DFT results

With r2SCAN+rVV10, we obtain for tetragonal ZnF2 a G-modulus of 33 GPa and a modulus of elasticity in tension of 91 GPa. In experiments on it, the shear modulus is 39.4 GPa.
Calculations on monoclinic Mo3OS5 (space group Cm) with the study of doping limits (r2SCAN+rVV10, against HSE06's band edges) yield a CBM energy minus n-type Fermi-level pinning energy of -0.91 eV.
Calculations on Cu4Mg3MoO8 (space group R-3m) with DFT-HSE06 yield a calculated E_gap with SO coupling of 1.12 eV, a volumetric mass density of 4.91 g/cc and an E_compound − E_competing phases of 82 meV per atom.
Calculations on orthorhombic Re3TcC2 (space group Pmn2_1) with DFT-PBEsol yield a volume per atom of 11.3 Å^3/atom.
With DFT-r2SCAN, we obtain for tetragonal CsNdIr4Si4 (space group P4/mmm) a G-modulus of 53 GPa and a modulus of elasticity in tension of 130 GPa.
Calculations on rhombohedral YAg2SnTe4 (space group R-3m) with DFT-r2SCAN yield a magnetization M of 0.00 μB per atom.
With r2SCAN, against HSE06's band edges, we obtain for a cadmium dopant on a silver site in delafossite AgScO2 (space group R-3m) a dopant donor ionisation energy from the conduction-band edge of 0.96 eV, an acceptor level above the VBM of 2.69 eV and an ionisation energy of the defect's deepest level with respect to the closer band edge of 0.96 eV.
Calculations on orthorhombic BiCu2AsS4 (space group Pmn2_1) with DFT-HSE06 yield a calculated energy band gap of 1.11 eV.
With DFT-r2SCAN, we obtain for orthorhombic SrLaCuSe3 (space group Pnma) a G-modulus of 30 GPa and a modulus of elasticity in tension of 77 GPa.
Calculations on triclinic Ca8Al3 (space group P1) with DFT-r2SCAN (remark: the magnetic order is undecided) yield a max. atomic moment of 0.12 μB, a magnetisation μ0M of 0.01 T and a Fermi-level spin polarization magnitude of 14 %.
Calculations on orthorhombic Ni6SnSb (space group Pmm2) with DFT-r2SCAN yield a magnetization M of 0.00 μB per atom.
With DFT-HSE06, we obtain for orthorhombic BaNb2O6 (space group C222_1) a calculated Eg (direct) of 4.50 eV and a calculated E_gap with SO coupling of 4.44 eV. In experiments on it, the band gap is 3.84 eV (powder, diffuse reflectance) and the band gap is 3.77 eV (powder, diffuse reflectance).